Computed values

When AuSr₂LiO₄ [No. 123] is calculated with SG4 (remark: without LO-TO splitting), the highest zone-center phonon frequency is 624 cm⁻¹.
When BaYS2F [P4/mmm] is calculated with DFT-PBEsol (remark: without LO-TO splitting), the highest zone-center phonon frequency is 454 cm⁻¹.
When D022 VPd3 [I4/mmm] (+2% biaxial strain in the (001) plane) is calculated with DFT (r2SCAN) (remark: without LO-TO splitting), the highest zone-center phonon frequency is 207 cm⁻¹.
When CdCu₂SiSSe₃ [No. 8] (uniaxially strained by -1.6% along [100]) is calculated with DFT-PBEsol (remark: without LO-TO splitting), the highest zone-center phonon frequency is 459 cm⁻¹.
We ran hybrid DFT (HSE06) on AgNi₃N [No. 221] (+3% biaxial strain parallel to (001), zero out-of-plane strain) (remark: without LO-TO splitting) and found that its highest zone-center phonon frequency is 565 cm⁻¹.
We ran DFT-PBEsol on AgPdZn₃ [No. 15] (remark: without LO-TO splitting) and found that its highest zone-center phonon frequency is 213 cm⁻¹.
When Al₂CuPt [No. 119] is calculated with SevenNet-l3i5 (machine-learned potential) (remark: without LO-TO splitting), the highest zone-center phonon frequency is 317 cm⁻¹.
When rucklidgeite (Bi₂PbTe₄) is calculated with rVV10 (remark: without LO-TO splitting), the highest zone-center phonon frequency is 131 cm⁻¹.
We ran hybrid DFT (HSE06) on CaPdGa2Sn [I4mm] (remark: without LO-TO splitting) and found that its highest zone-center phonon frequency is 186 cm⁻¹.
We ran DFT (r2SCAN) on Ag₂BaSe₂ [No. 141] (remark: without LO-TO splitting) and found that its highest zone-center phonon frequency is 240 cm⁻¹.
We ran DFT (r2SCAN) on CuAlF6 [R-3] (remark: without LO-TO splitting) and found that its highest zone-center phonon frequency is 636 cm⁻¹.
We ran DFT-PBEsol on CuBa₄LiC₂O₁₀ [No. 121] (uniaxially strained by +1.5% along [100]) (remark: without LO-TO splitting) and found that its highest zone-center phonon frequency is 1440 cm⁻¹.
When Si3CGe2 [I-4m2] is calculated with hybrid DFT (HSE06) (remark: without LO-TO splitting), the highest zone-center phonon frequency is 607 cm⁻¹.
We ran vdW-DF-cx on Cu₂Ca₂SiGe [No. 187] (remark: doubtful: it relaxed to a cell whose proportions differ from the given one's by over 8%; without LO-TO splitting) and found that its highest zone-center phonon frequency is 295 cm⁻¹.
We ran PET-OMat-S (machine-learned potential) on SnPbAs₂ [No. 122] (using the CdSnAs₂ cell parameters) (remark: without LO-TO splitting) and found that its highest zone-center phonon frequency is 233 cm⁻¹.
When Ga₂PdIrSr [No. 119] is calculated with PET-OMAD-S (machine-learned potential) (remark: without LO-TO splitting), the highest zone-center phonon frequency is 232 cm⁻¹.
We ran DFT (r2SCAN) on Al₄PAs₂Sb [No. 121] (uniaxially strained by +3% along [100]) (remark: without LO-TO splitting) and found that its highest zone-center phonon frequency is 403 cm⁻¹.
We ran DFT (r2SCAN) on NbInO₄ [No. 12] (remark: without LO-TO splitting) and found that its highest zone-center phonon frequency is 896 cm⁻¹. In experiments on NbInO4 (P2/c), the highest zone-centre phonon is 817 cm⁻¹ (powder, Raman spectroscopy).
We ran MACE-MPA-0 (machine-learned potential) on RuMgO₄ [No. 30] (remark: without LO-TO splitting) and found that its highest zone-center phonon frequency is 668 cm⁻¹.
When NiIr₂ [No. 164] (uniaxially strained by -2% along [112̄0]) is calculated with DFT (r2SCAN) (remark: without LO-TO splitting), the highest zone-center phonon frequency is 264 cm⁻¹.
We ran PET-OMAD-S (machine-learned potential) on BiCa₃BrCl₂ [No. 123] (remark: without LO-TO splitting) and found that its highest zone-center phonon frequency is 258 cm⁻¹.
We ran DFT-PBEsol on Ga₃V₂Ti [No. 65] (uniaxially strained by +2.4% along [010]) (remark: without LO-TO splitting) and found that its highest zone-center phonon frequency is 317 cm⁻¹.
We ran DFT-PBEsol on V6Sn2O [P-3m1] (remark: without LO-TO splitting) and found that its highest zone-center phonon frequency is 578 cm⁻¹.
When Al₃In₂N₅ [No. 119] (using the In₂Ga₃N₅ cell parameters) is calculated with PET-OMat-S+D3(BJ) (machine-learned potential) (remark: without LO-TO splitting), the highest zone-center phonon frequency is 700 cm⁻¹.
We ran PET-MAD-S 1.6 (machine-learned potential) on CdBaAsH [No. 129] (using the BaMgAsH cell parameters) (remark: without LO-TO splitting) and found that its highest zone-center phonon frequency is 803 cm⁻¹.
When Ga₃InP₂Sb₂ [No. 160] (+3% shear deformation between [112̄0] and [11̄00]) is calculated with DFT-PBEsol (remark: without LO-TO splitting), the highest zone-center phonon frequency is 349 cm⁻¹.
When Ga₅AlN₆ [No. 146] is calculated with GFN1-xTB (tight binding) (remark: without LO-TO splitting), the highest zone-center phonon frequency is 500 cm⁻¹.
When CdPtNiPb [F-43m] is calculated with DFT-PBEsol (remark: without LO-TO splitting), the highest zone-center phonon frequency is 137 cm⁻¹.
We ran hybrid DFT (HSE06) on FeYSi [No. 129] (remark: without LO-TO splitting) and found that its highest zone-center phonon frequency is 386 cm⁻¹.
We ran PET-MAD-S 1.6 (machine-learned potential) on In₂MgSe₄ [No. 121] (+1.6% biaxial strain parallel to (110)) (remark: without LO-TO splitting) and found that its highest zone-center phonon frequency is 278 cm⁻¹.
We ran DFT (r2SCAN) on ZnSiAs2 [R3m] (+1% biaxial strain in the (11-20) plane) (remark: without LO-TO splitting) and found that its highest zone-center phonon frequency is 434 cm⁻¹.
We ran DFT-PBEsol on Hg₅Be₃S₆Se₂ [No. 156] (remark: without LO-TO splitting) and found that its highest zone-center phonon frequency is 623 cm⁻¹.